## PdSe₂ in Pnnm, orthorhombic
rMS-RPBEl results
volume: 20.7 Å³ per atom
measured: PdSe2 (Pbca): volume = 21.20 Å³/atom (diffraction)

## CaCuZnGe2 in I-4m2
r²SCAN results
volume: 18.0 Å³ per atom

## SiTe₂ in Pa3̄, cubic, -1.6% uniaxial strain along [111]
PET-OMAD-S (machine-learned potential) results
volume: 25.5 Å³ per atom

## Pt₅SSe₄Te₅ in P3m1, trigonal
r2SCAN+rVV10 results
volume: 22.4 Å³ per atom

## Ag₇Zr₆F₃₁ in R3̄, rhombohedral
r²SCAN results
volume: 12.5 Å³ per atom
measured: volume = 12.61 Å³/atom (diffraction)

## In₂AlPAs₂ in Imm2, orthorhombic
PET-OMat-S (machine-learned potential) results
volume: 26.3 Å³ per atom

## La4PSbAs2 in Cmmm
CHGNet 0.3.0 (machine-learned potential) results
volume: 29.8 Å³ per atom

## Nb₅Pd in Cmmm, orthorhombic
GGA-PBEsol results
volume: 16.9 Å³ per atom